compound  space group  case  experiment  method  remark  result
trigonal NbSiC$_2$  P3m1, No. 156  -  -  PET-OMat-S (machine-learned potential)  -  cell volume per atom 12 Å³ per atom
trigonal CdSnP$_2$  P3m1, No. 156  uniaxially strained by +1.5% along [11$\bar{2}$0]  unstrained CdSnP2 (chalcopyrite, I-42d): density 4.853 g/cm³ (X-ray)  DFT-PBEsol  -  cell length a 4.138 Å; c-axis length 6.783 Å; density 4.782 g/cm3; mean NN distance 2.502 Å; minimum first-shell distance around Cd 2.487 Å; longest center-to-vertex distance in the Cd coordination polyhedron 2.634 Å
orthorhombic ordered Sn$_{0.125}$Ge$_{0.875}$  Pmm2, No. 25  -  -  DFT (LDA)  -  E$_f$ 0.1 eV per atom
Mo2S2SeTe  P3m1  -  -  rVV10  without LO-TO splitting  highest-frequency Γ mode without LO–TO splitting 407 cm-1
trigonal PdNi  P$\bar{3}$m1, No. 164  -  -  EAM (force field)  -  cell volume per atom 13 Å³ per atom
4H-SiC  P6$_3$mc, No. 186  uniaxially strained by -1% along [11$\bar{2}$0]  -  DFT-PBEsol  -  mean lateral strain ε$_{lat}$ 0.153 %
rhombohedral PbAl$_2$HfO$_6$  R32, No. 155  -  -  DFT-PBE  -  E$_f$ -2.5 eV per atom
InGa2N2Sb  P3m1  -  -  PBE+D3  without LO-TO splitting  highest-frequency Γ mode without LO–TO splitting 616 cm-1
cubic Ag$_6$NBr$_3$  Fm$\bar{3}$m, No. 225  -  -  PET-OMat-S (machine-learned potential)  -  E$_f$ 0.2 eV per atom
monoclinic ordered GeS$_{1.25}$Te$_{0.75}$  Cm, No. 8  using the Sn$_4$S$_5$Te$_3$ cell parameters  -  DFT-PBEsol  -  N(E) within ~0.4 eV of E$_F$ 0.323 states/eV per atom
YInGa4Al2N8  Pm  -2.4% uniaxial strain along [100]  -  DFT (LDA)  -  hole effective mass (harmonic mean over directions) 0.940 m_e
tetragonal SnWO$_5$  I4mm, No. 107  -  -  optB88-vdW  -  cell volume per atom 19 Å³ per atom
monoclinic GeO$_2$  C2/c, No. 15  ε$_{biax}$ = -0.5% in the (001) plane  unstrained GeO2 (phase not stated): density 4.228 g/cm³ (given as specific gravity)  DFT-PBEsol  -  cell length a 9.137 Å; unit-cell edge length b 4.940 Å; c-axis length 9.051 Å; density 3.725 g/cm3; mean NN distance 1.737 Å; minimum first-shell distance around O 1.722 Å
monoclinic ordered W$_{0.5}$Mo$_{0.5}$O$_3$  P2$_1$/m, No. 11  pressure: 12 GPa  -  DFT (LDA)  -  cell volume per atom 13 Å³ per atom
ordered In$_{0.75}$Ga$_{0.25}$Se$_{0.75}$S$_{0.25}$  -  2D slab, +2.4% equibiaxial in-plane strain  -  DFT-PBE  -  mean NN distance 2.588 Å; thickness between the outermost atoms 5.212 Å; minimum first-shell distance around Ga 2.524 Å; longest center-to-vertex distance in the Ga coordination polyhedron 2.671 Å
tetragonal Cd$_2$ZnTe$_3$  I$\bar{4}$m2, No. 119  ε$_{biax}$ = -2% in the (001) plane  -  mBJ  -  calculated smallest valence-to-conduction band gap at the same k-point 1.799 eV
monoclinic MnSSe  P2/m, No. 10  -  -  rev-vdW-DF2  -  density 4.968 g/cm3; mean NN distance 2.365 Å; cell length a 5.636 Å; unit-cell edge length b 3.345 Å; c-axis length 5.886 Å; conventional unit cell angle β 90.63 °
rhombohedral ordered NaTa$_{0.5}$Nb$_{0.5}$S$_3$  R3, No. 146  -  -  DFT-r2SCAN  -  hole effective mass (harmonic mean over directions) 0.977 m_e
cubic Na$_2$CdPb  F$\bar{4}$3m, No. 216  -  -  DFT (LDA)  -  bulk modulus 34 GPa
monoclinic ordered W$_{0.25}$Mo$_{0.75}$S$_{1.25}$Se$_{0.75}$  Cm, No. 8  +2.4% (100) biaxial strain, out-of-plane dimension fixed  -  PBE+D3(BJ)  -  effective mass of electrons 0.56 m_e
orthorhombic ordered Sn$_{0.5}$Ge$_{0.5}$  Imm2, No. 44  ε$_{biax}$ = +1% in the (010) plane  -  DFT-r2SCAN  -  cell length a 4.364 Å; unit-cell edge length b 4.310 Å; c-axis length 31.09 Å; density 5.433 g/cm3; mean NN distance 2.632 Å; minimum first-shell distance around Ge 2.550 Å
CuCl2  P-3m1  -  -  PBEsol+D3(BJ)  -  calculated E$_{gap}$ 0.0 eV
trigonal NiAg$_2$In  P3m1, No. 156  -  -  DFT (LDA)  doubtful: it includes the strain energy of another functional's geometry  E$_f$ 0.1 eV per atom
LiVSi$_2$O$_6$ clinopyroxene  C2/c, No. 15  -  volume 10.33 Å³/atom (diffraction)  PBE+U  -  cell volume per atom 11 Å³ per atom